Calculated properties

tetragonal TiWO<sub>5</sub> (I4mm, no. 107)
functional: hybrid DFT (HSE06)
calculated smallest direct gap: 1.879 eV

GeSi2C2Sn (Imm2), +0.75% biaxial strain in the (010) plane
functional: DFT (LDA)
density of states within about 0.2 eV of the Fermi level: 0.249 states/eV per atom
energy relative to the unstrained cell: 1.401 meV/atom
mean in-plane stress, positive in tension: 1.962 GPa

orthorhombic NaLaZr<sub>2</sub>O<sub>6</sub> (Amm2, no. 38)
functional: revPBE
calculated smallest direct gap: 3.736 eV

trigonal ordered Zr<sub>1.5</sub>Ti<sub>1.5</sub>C<sub>2</sub> (P3m1, no. 156)
functional: DFT-PBEsol
lattice constant a: 3.179 Å
lattice constant c: 15.75 Å
density: 5.603 g/cm³
mean distance to the nearest neighbour: 2.169 Å

Mn2SeTe (P-6m2), +1.6% biaxial strain in the (0001) plane, other dimensions held
functional: DFT-PBE
mean distance to the nearest neighbour: 2.764 Å
shortest distance from Mn to its first shell of neighbours: 2.734 Å
longest distance from Mn to its first shell of neighbours: 2.956 Å

Ag2HgI4 (I-4)
functional: DFT-PBEsol
remark: without LO-TO splitting
top optical phonon: 130 cm-1

orthorhombic Sb<sub>3</sub>B<sub>5</sub>N<sub>8</sub> (Pmm2, no. 25), at 1 GPa
functional: LAK
density of states within about 0.4 eV of the Fermi level: 0.284 states/eV per atom

tetragonal potassium chloropalladite (K<sub>2</sub>PdCl<sub>4</sub>) (P4/mmm, no. 123), ε<sub>biax</sub> = +0.75% in the (001) plane
functional: DFT (r2SCAN)
volume: 29.4 Å³/atom
experiment: unstrained K2PdCl4 (P4/mmm): volume 28.77 Å³/atom (diffraction)

ordered Bi<sub>2</sub>S<sub>1.5</sub>Se<sub>1.5</sub>, freestanding sheet
functional: hybrid DFT (HSE06)
calculated band gap: 1.45 eV

tetragonal zirconium orthogermanate (ZrGeO<sub>4</sub>) (I-4m2, no. 119)
functional: DFT (LDA)
energy of formation: -2.81 eV/atom

Al5InGa2Sb2As6 (Pm), -1% uniaxial strain along [010]
functional: HSEsol
calculated smallest direct gap: 1.345 eV

Ag2InTaO5 (P4mm)
functional: CHGNet 0.3.0 (machine-learned potential)
elastic constant C11: 55.07 GPa
elastic constant C12: 243.0 GPa
elastic constant C13: 55.13 GPa
elastic constant C33: 81.10 GPa
elastic constant C44: -4.46 GPa